| Crystal | Symmetry | Theory | Remark | Result | measured |
|---|---|---|---|---|---|
| Rb₅Ni₂Pd₃F₁₅ | P4/mmm | r²SCAN+U | - | largest site-resolved magnetic moment 1.73 μ_B; μ_0M_s 0.00 T | - |
| RbMnFeSe₃ | Ama2 | r²SCAN+rVV10 | - | largest site-resolved magnetic moment 3.85 μ_B; μ_0M_s 0.00 T; ferromagnetic stabilization energy relative to the lowest competing magnetic order -384 meV per magnetic atom | - |
| Cr₃F₈ | P1̄ | r²SCAN+U | the magnetic order is undecided | largest site-resolved magnetic moment 3.05 μ_B; μ_0M_s 0.00 T; ferromagnetic stabilization energy relative to the lowest competing magnetic order -6.3 meV per magnetic atom | - |
| Cs₃MnF₅ | P4/mmm | r²SCAN+U | - | largest site-resolved magnetic moment 4.25 μ_B; μ_0M_s 0.00 T; ferromagnetic stabilization energy relative to the lowest competing magnetic order -18 meV per magnetic atom | - |
| Ti₅BiSb₄ | P3̄m1 | DFT-r2SCAN | - | largest site-resolved magnetic moment 0.46 μ_B; μ_0M_s 0.00 T; Fermi-level spin polarization magnitude 0.0 %; ferromagnetic stabilization energy relative to the lowest competing magnetic order -3 meV per magnetic atom | - |
| AgMoF₈ | I4̄m2 | r²SCAN+U | - | largest site-resolved magnetic moment 0.55 μ_B; μ_0M_s 0.00 T; ferromagnetic stabilization energy relative to the lowest competing magnetic order -28 meV per magnetic atom | - |
| LuFeCo | P4122 | DFT-r2SCAN | - | largest site-resolved magnetic moment 2.66 μ_B; μ_0M_s 0.83 T; Fermi-level spin polarization magnitude 32 %; ferromagnetic stabilization energy relative to the lowest competing magnetic order 186 meV per magnetic atom | - |
| Cr₂Nb₂Si₂N₇ | P3̄m1 | DFT-r2SCAN | - | largest site-resolved magnetic moment 2.35 μ_B; μ_0M_s 0.00 T; Fermi-level spin polarization magnitude 0.0 %; ferromagnetic stabilization energy relative to the lowest competing magnetic order -85 meV per magnetic atom | - |
| Ag₃W₃F₂₂ | P4/m | r²SCAN+U | the magnetic order is undecided | largest site-resolved magnetic moment 0.48 μ_B; μ_0M_s 0.00 T; ferromagnetic stabilization energy relative to the lowest competing magnetic order -0.7 meV per magnetic atom | - |
| YCrSe₃ | Pnma | DFT-r2SCAN | - | largest site-resolved magnetic moment 2.91 μ_B; μ_0M_s 0.32 T; ferromagnetic stabilization energy relative to the lowest competing magnetic order 8 meV per magnetic atom | - |
| MnHAsO₄ | P2₁/m | r²SCAN+U | - | largest site-resolved magnetic moment 4.15 μ_B; μ_0M_s 0.00 T; ferromagnetic stabilization energy relative to the lowest competing magnetic order -67 meV per magnetic atom | - |
| CrUS3 | Pnma | DFT-r2SCAN | - | largest site-resolved magnetic moment 3.13 μ_B; μ_0M_s 0.71 T; Fermi-level spin polarization magnitude 100 %; ferromagnetic stabilization energy relative to the lowest competing magnetic order 15 meV per magnetic atom | - |
| Sr2FeWO6 | P1 | r²SCAN+U | - | largest site-resolved magnetic moment 3.81 μ_B; μ_0M_s 0.00 T; ferromagnetic stabilization energy relative to the lowest competing magnetic order -110 meV per magnetic atom | Sr2FeWO6 (P21/c): ordered moment 3.86 μB (for Fe, 10 K, neutron powder diffraction) |
| CrFe₂Co₂B₅ | P2₁/m | DFT-r2SCAN | the magnetic order is undecided | largest site-resolved magnetic moment 2.12 μ_B; μ_0M_s 0.00 T; Fermi-level spin polarization magnitude 0.0 %; ferromagnetic stabilization energy relative to the lowest competing magnetic order -1 meV per magnetic atom | - |
| Gd₂Si₂B₃ | Immm | DFT-PBE | - | largest site-resolved magnetic moment 7.03 μ_B; μ_0M_s 1.51 T; Fermi-level spin polarization magnitude 38 %; ferromagnetic stabilization energy relative to the lowest competing magnetic order 0.0 meV per magnetic atom | - |
| Sr₂ScOsO₆ | C2/m | DFT-HSE06 | - | largest site-resolved magnetic moment 1.40 μ_B; μ_0M_s 0.00 T; ferromagnetic stabilization energy relative to the lowest competing magnetic order -54 meV per magnetic atom | Sr2ScOsO6 (P21/c): ordered moment 1.6 μB (powder, for Os, neutron diffraction) |